First-principles data

Ta4Ge3C (Pm) by PBE => volume 16.4 Å³/atom
rock-salt HgTe (Fm-3m, No. 225), initial space group R-3m by PBE => computed band gap 0.00 eV; vs lab value: HgTe (zincblende, F-43m): band gap 0.0 eV (298 K, zero-gap, direct)
Sn2PbSi5 (Cmm2, No. 35) by r²SCAN => computed band gap 0.00 eV
Cu3Co (P4/mmm) by PBE => volume 11.8 Å³/atom
Ta3WMo4N4 (P4mm, No. 99), (001) in-plane biaxial strain of +1.5% by PBEsol => lattice constant a 3.104 Å, lattice constant c 15.32 Å, density 13.12 g/cm³, mean distance to the nearest neighbour 2.155 Å, shortest distance from W to its first shell of neighbours 2.195 Å, longest distance from W to its first shell of neighbours 2.217 Å
Al2AsSb (R3m, No. 160), uniaxial strain ∥ [11-20]: +3%, transverse dimensions constant by PBE => energy relative to the unstrained cell 7.383 meV/atom, uniaxial stress, positive in tension 2.902 GPa
TaMo2ReS8 (Pmm2, No. 25), (010) in-plane biaxial strain of -1% by rev-vdW-DF2 => volume 17.8 Å³/atom
HfSiO4 (Cmmm, No. 65) by PET-OMAD-S (machine-learned potential) => volume 10.1 Å³/atom; vs lab value: HfSiO4 (I41/amd): volume 10.73 Å³/atom (diffraction)